Calculated properties

Compound; Space group; System; expt.; Theory; Remark; Theoretical bandgap energy [eV]
tetragonal ZnAgAsO4; I-4; +0.75% biaxial strain in the (001) plane; -; mBJ; -; 2.96
C2BiO3; C2/m; -1.6% biaxial strain in the (100) plane; -; GW (G0W0@r2SCAN); -; 4.08
monoclinic Cs5H3F2; C2/m; +2.4% biaxial strain in the (001) plane; -; DFT-HSE06; -; 3.89
PtAgCuAl; P42/mmc; -; -; optPBE-vdW; -; 0.00
tetragonal MgNiGe; P4/nmm; -; -; DFT-HSE06; -; 0.00
monoclinic AcSr2NaTe2Se2; P2/m; -; -; DD-r2SCANH; -; 2.71
trigonal CdSnTe2; P3m1; +1.5% biaxial strain in the (0001) plane; -; DFT-HSE06; -; 0.41
monoclinic CdSnGeZnO4; Pm; -; -; PBE0+SOC; doubtful: the step to a band edge, which was taken from another method's bands, may not hold here; 2.41
orthorhombic OsV5; Cmmm; -; -; DFT-PBEsol; -; 0.00
FeSi-type ruthenium monosilicide; -; +3% uniaxial strain along [001], other dimensions held; unstrained RuSi (P213): band gap 0.26 eV (electrical transport); DFT-HSE06; -; 0.62
Pb4SSe2Te; Cmmm; -; -; DFT-PBEsol; doubtful: the gap is so narrow that the bands may be crossed or inverted; 0.08
rhombohedral Al3In2P2Sb3; R3m; -; -; HSEsol; -; 0.26
monoclinic Ba2La2S3OCl2; Pm; -; -; DFT-HSE06; -; 3.33
orthorhombic TiAgNaRb2Se4; C222; at 4 GPa; -; r2SCAN50; -; 4.42
rhombohedral W2Sr3O9; R-3m; -; -; DFT-HSE06; -; 4.06
tetragonal SnMgO2; I4mm; -; -; B3LYP; -; 3.41
trigonal AlAsSiS; P3m1; -; -; rVV10; -; 1.07
rhombohedral ZnPd3Ca2; R-3m; -; -; DFT-HSE06; -; 0.00
Pd; Fm-3m; +3.6% uniaxial strain along [110]; unstrained Pd (Fm-3m): band gap 0 eV (a metal, no gap); vdW-DF3-opt1; -; 0.00
monoclinic Zn2CaP; Cm; -; -; HISS; -; 0.00
orthorhombic-I HfO2; Pbca; -; HfO2 (monoclinic, P21/c): band gap 5.7 eV; DD-RSH-CAM; -; 7.02
hexagonal Y2O; P63mc; -; -; WC; -; 0.00
orthorhombic HfMgGeO5; Cmc21; -; -; DFT-PBEsol; -; 3.61
cubic SrNaAs; F-43m; -; -; CAM-B3LYP; -; 4.51